Simulation summary

When cubic Rb2MnF6 (No. 225) (+0.8% biaxial strain in the (111) plane) is calculated with DFT-r2SCAN, the magnetic moment per atom is 0.3 μB/atom.
We ran r²SCAN+D3(BJ) on hexagonal MoReS2Se2 (No. 187) (+0.5% biaxial strain in the (0001) plane) and found that its average volume per atom is 19 Å³ per atom.
When orthorhombic Fe2PtCo (No. 47) is calculated with DFT (LDA) (remark: doubtful), the ΔHf is 0.0 eV per atom.
When monoclinic GeSi2O6 (No. 5) (+0.8% biaxial strain in the (001) plane) is calculated with DFT-PBE, the average volume per atom is 14 Å³ per atom.
We ran DFT-PBE on ScAlN2 (P3m1) (at 20 GPa) and found that its lowest Γ-point phonon frequency excluding acoustic modes (imaginary reported as negative) is 149.7 cm⁻¹, its mean clamped-ion dielectric constant is 6.108, its polarization-averaged long-wavelength refractive index is 2.471 and its ne − no is 0.130.
When cubic Te (No. 221) is calculated with DFT-PBEsol, the average DOS within approximately ±0.2 eV of the Fermi level is 0.547 states/eV per atom and the average Fermi velocity is 16.11 10⁵ m/s.
We ran BLYP on rhombohedral CdCu4S5 (No. 160) and found that its calculated band gap is 0.0 eV.
When monoclinic GaAlO3 (No. 4) (+1.5% uniaxial strain along [100]) is calculated with PET-MAD-S 1.6 (machine-learned potential), the total energy per atom referenced to zero strain is 0.945 meV/atom and the uniaxial stress (tension positive) is 1.460 GPa.
We ran MS2 on FeCo2NiB4 (Pm) (remark: doubtful) and found that its average DOS within approximately ±0.2 eV of the Fermi level is 0.211 states/eV per atom.
When hexagonal Pd6GeSi2 (No. 174) (at 9 GPa) is calculated with DFT-PBEsol, the unit-cell edge length a is 6.483 Å, the unit cell dimension c is 3.358 Å, the ρ is 10.43 g/cm^3 and the average distance from each atom to its closest neighbor is 2.445 Å.
When orthorhombic SeSnO4 (No. 65) is calculated with PET-OMAD-S (machine-learned potential) (remark: without LO-TO splitting), the highest optical phonon frequency at Γ is 640 cm⁻¹.
We ran DFT-r2SCAN on SnGeSi6 (R3m) (+3.6% biaxial strain in the (0001) plane) and found that its average volume per atom is 23 Å³ per atom.
We ran DFT-r2SCAN on T2-MgAl2C2 (P-3m1) and found that its calculated band gap is 2.1 eV.
When monoclinic Rb2TeO3 (No. 12) (+2% biaxial strain in the (010) plane) is calculated with HSE06@PBE, the calculated Eg^dir is 5.004 eV.
As measured, MnCu2In (Fm-3m) has a saturation moment per atom of 0.988 μB (L21, spontaneous magnetisation at 4.2 or 5 K). When MnCu2In (Fm-3m) is calculated with DFT-PBE, the magnetic moment per atom is 0.9 μB/atom.
When monoclinic RbK5Cl6 (No. 12) is calculated with DFT-PBEsol, the average volume per atom is 31 Å³ per atom.
When rhombohedral Mg2Zn3O5 (No. 166) (+1% uniaxial strain along [11-20]) is calculated with rigid-ion Morse (force field), the average volume per atom is 9 Å³ per atom.
When trigonal InGaP2 (No. 156) is calculated with DFT (LDA), the unit-cell edge length a is 3.954 Å, the unit cell dimension c is 13.10 Å, the ρ is 4.615 g/cm^3, the average distance from each atom to its closest neighbor is 2.401 Å, the shortest P nearest-neighbour distance is 2.338 Å and the longest P–neighbour distance in the first coordination sphere is 2.526 Å.
We ran DFT-r2SCAN on LaH2F (P6/mmm) (remark: doubtful: it includes the strain energy of another functional's geometry) and found that its ΔHf is -1.8 eV per atom.
When monoclinic Li2TaNbN4 (No. 12) is calculated with HSE06@PBE, the calculated band gap is 2.1 eV.
Experiment gives Co (Fm-3m) a saturation moment per atom of 1.75 μB (fcc, 0 K). When Co (Fm-3m) is calculated with DFT-PBE, the magnetic moment per atom is 1.7 μB/atom.
We ran DFT-PBE on hexagonal Nb2V2AlB3 (No. 194) and found that its magnetic moment per atom is 0.0 μB/atom.
When trigonal Sn4C3Ge (No. 156) is calculated with MACE-MPA-0 (machine-learned potential) (remark: doubtful: it includes the strain energy of another functional's geometry), the ΔHf is 0.7 eV per atom.
In experiments on unstrained CdCr2S4 (normal cubic spinel, Fd-3m), the ordered moment is 3 μB (single crystal, for Cr, 2 K, SQUID magnetometry). We ran DFT-HSE06 on spinel CdCr2S4 (No. 227) (+0.5% biaxial strain in the (001) plane) and found that its maximum local spin moment is 2.878 Bohr magnetons.
When rhombohedral Mg2TiSiO6 (No. 146) (-2.4% uniaxial strain along [11-20]) is calculated with DFT-PBEsol, the unit cell dimension c is 13.17 Å, the ρ is 3.983 g/cm^3, the average distance from each atom to its closest neighbor is 1.842 Å, the shortest Si nearest-neighbour distance is 1.738 Å, the longest Si–neighbour distance in the first coordination sphere is 1.917 Å and the mean lateral strain ε_lat is 0.717 %.
We ran MACE-MPA-0 (machine-learned potential) on cubic Be4ReGa (No. 216) and found that its ΔHf is -0.1 eV per atom.
When tetragonal TaTiCN (No. 123) is calculated with PET-MAD-S 1.6 (machine-learned potential), the elastic modulus C44 is 135.5 GPa, the Voigt-Reuss-Hill Poisson ratio ν_VRH is 0.248, the longitudinal sound velocity vl (polycrystalline) is 6.966 km s⁻¹, the aggregate shear-wave velocity VS is 4.030 km s⁻¹ and the θD from elastic constants is 610.3 K.
When Pb2BiAsS6 (C2/m) is calculated with DFT (LDA) (remark: doubtful: it includes the strain energy of another functional's geometry), the ΔHf is -0.2 eV per atom.
When tetragonal In3AsSb2 (No. 139) (-4.5% biaxial strain in the (001) plane) is calculated with SevenNet-0 (machine-learned potential), the average volume per atom is 27 Å³ per atom.
When rhombohedral La2WS6 (No. 148) (at 3 GPa) is calculated with rSCAN, the calculated band gap is 0.0 eV.
We ran DFT-PBEsol on monoclinic Zr2Ti2NbN5 (No. 12) and found that its average DOS within approximately ±0.2 eV of the Fermi level is 0.383 states/eV per atom.
In the lab, Si3N4 (amorphous) shows an electron mass of 0.5 m_e (film, approximate value). When beta-Si3N4 (No. 176) (+2.25% biaxial strain in the (0001) plane) is calculated with GFN1-xTB (tight binding), the average electron effective mass is 1.23 m_e.